Computed values

At the Hartree-Fock level, Ni2SiO4 (Fd-3m) (+1.6% biaxial strain in the (110) plane) shows a wavenumber of the lowest-lying optical phonon at the Brillouin zone centre (negative if imaginary) of 149.2 1/cm. At the HSE level, TiTaMnNi (F-43m) (remark: doubtful: a missing or small moment may come from starting with too little spin, or none) shows an incompressibility of 215 GPa. At the PET-OMAD-S (machine-learned potential) level, Ga₂PdIrSr (I4̄m2, tetragonal) shows a GH of 38.57 GPa, a polycrystalline Young's modulus (Hill) of 100.5 GPa, an elastic stiffness c11 of 134.9 GPa, an elastic stiffness c12 of 57.58 GPa, an elastic stiffness c13 of 67.19 GPa and an elastic stiffness c33 of 109.1 GPa. According to r2SCAN+rVV10, Ge2SeTe (R3m) has a cell length a of 3.941 Å, a cell length c of 23.93 Å, a mass per unit volume of 5.446 g/cm³ and an average nearest-neighbor distance of 2.680 Å. At the r²SCAN level, Zn₄SeS₃Cl₄ (P1, triclinic) shows a computed E_gap of 2.43 eV. At the CHGNet 0.3.0 (machine-learned potential) level, B₅PAsSb₃ (R3m, rhombohedral) (ε_biax = +1.5% in the (101̄0) plane) shows a wavenumber of the lowest-lying optical phonon at the Brillouin zone centre (negative if imaginary) of 39.98 1/cm. According to r²SCAN, Cd₂Pb₄S₃Se₃ (C2/m, monoclinic) has an electron effective mass m* of 0.38 m0. At the HSE06+D3 level, GaS (R-3m) shows a cell length a of 3.592 Å, a cell length c of 23.70 Å, a mass per unit volume of 3.830 g/cm³, an average nearest-neighbor distance of 2.330 Å, a minimum first-shell distance around S of 2.330 Å and a largest S–ligand distance in the first coordination shell of 2.330 Å. Experiment gives GaS (R-3m) a = 3.605, c = 23.45 Å (3-layer polytype, powder X-ray diffraction). Experiment gives GaS (P63/mmc) a density of 3.86 g/cm³ (298 K).